crystal  symmetry  system  method  remark  low-frequency dielectric constant  observed
Y₂CdS₄ thiospinel  -  at 0.5 GPa  GGA-PBEsol  doubtful  14.2  -
Na2MoO4  Fd-3m  +1% uniaxial strain along [001], other dimensions held  GGA-PBEsol  -  6.6  unstrained Na2MoO4 (Fd-3m): static permittivity = 4.1 (ceramic, microwave, 13.394 GHz)
MgGa₂GeN₄  I4̄, No. 82  -  GGA-PBEsol  -  9.9  -
GaInN₂  R3̄m, No. 166  -  GGA-PBEsol  doubtful  49.3  -
defect chalcopyrite mercury thiogallate  -  -  GGA-PBE  -  12.3  -
rubidium hydride  Fm3̄m, No. 225  on the lattice of KH  r²SCAN  -  6.0  -
wurtzite AlAs  P63mc  +1.5% shear strain between [0001] and [11-20]  GGA-PBEsol  -  11.6  unstrained AlAs (F-43m): static permittivity = 10.06 (300 K, derived from the measured refractive index)
InAlO₃  R32, No. 155  -  GGA-PBE  -  14.0  -
hafnium silicate  Cmmm, No. 65  -  LDA  -  20.7  HfSiO4 (I41/amd): static permittivity = 9.71 (powder, LCR meter at 1 MHz)
Mg₄SSeTe₂  P4̄2m, No. 111  +1% biaxial strain in the (001) plane, other dimensions held  GGA-PBEsol  -  7.8  -
Mg2ZnO3  P-6m2  +2.4% uniaxial strain along [1-100], other dimensions held  GGA-PBE  -  10.4  -
Al₃P₂As  Imm2, No. 44  on the lattice of Ga3P2As  GGA-PBEsol  -  10.8  -
Sc₂InN₃  P3̄m1, No. 164  +1% biaxial strain in the (0001) plane  LDA  -  46.7  -
layered lithium cobalt oxide  -  -  r²SCAN  -  13.2  -
silver sulfate  Fddd, No. 70  on the lattice of Na2SO4  GGA-PBEsol  doubtful  8.6  -
rock-salt sodium hydride  -  +2% biaxial strain in the (001) plane  LDA  -  9.8  -
GeSiO₄  Cmmm, No. 65  -2% biaxial strain in the (100) plane  GGA-PBEsol  -  11.3  -
magnesium metagermanate  R32, No. 155  -  GGA-PBEsol  -  11.4  MgGeO3 (Pbca): static permittivity = 6.8 (polycrystal, microwave dielectric measurement)
Li2SrSnS4  I-42m  +1.2% uniaxial strain along [100]  GGA-PBEsol  -  10.9  -
Al₂PAs  P4̄m2, No. 115  on the lattice of Ga2PAs  GGA-PBEsol  -  10.9  -
Cd₅MgS₅Se  P31m, No. 157  -  GGA-PBEsol  doubtful  9.2  -
CdZn₃S₂Se₂  P3m1, No. 156  at 4 GPa  GGA-PBE  doubtful  9.8  -
zinc-blende boron arsenide  -  +1% biaxial strain in the (001) plane, other dimensions held  GGA-PBE  -  10.0  -
SnGe₂SiO₈  Cmmm, No. 65  -1% uniaxial strain along [100]  GGA-PBEsol  -  14.5  -
silica  I4₁/amd, No. 141  -  LDA  -  8.9  SiO2 (phase not stated): static permittivity = 3.9
Al₃PAs₂  P3m1, No. 156  +1.5% biaxial strain in the (0001) plane  GGA-PBEsol  -  11.4  -
ScInN₂  P3̄m1, No. 164  +2.4% uniaxial strain along [0001]  GGA-PBE  doubtful  53.5  -
MgCdTe2  R3m  -  GGA-PBEsol  doubtful  9.6  -
NaLiNb₂O₆  R3, No. 146  -  GGA-PBEsol  -  40.3  -
lithium hydride  Fm3̄m, No. 225  +5.4% shear strain between [110] and [001]  GGA-PBEsol  -  14.1  unstrained LiH (Fm-3m): static permittivity = 13.2 (298 K, 6Li isotope)
magnesium silicon nitride  R3m, No. 160  -  GGA-PBE  -  9.6  MgSiN2 (Pna21): static permittivity = 9.5 (powder)
hafnium oxide  Pbca, No. 61  -  r²SCAN  -  18.1  HfO2 (phase not stated): static permittivity = 25 (bulk value)